{"formula": "Na₃SbSeS₃", "sg": "R3m", "case": "biaxially strained by -1.5% in the (0001) plane", "xc": "PBE", "calculated bandgap [eV]": 1.64}
{"formula": "CuP₂", "sg": "P2₁/c", "measured": "band gap = 1.51 eV (optical absorption edge at room temperature)", "xc": "PBE", "calculated bandgap [eV]": 0.84}
{"formula": "BaAl₂TiO₆", "sg": "P4/mmm", "xc": "HSE06", "calculated bandgap [eV]": 1.27}
{"formula": "SnAsF", "sg": "F4̄3m", "xc": "PBEsol", "calculated bandgap [eV]": 0.00}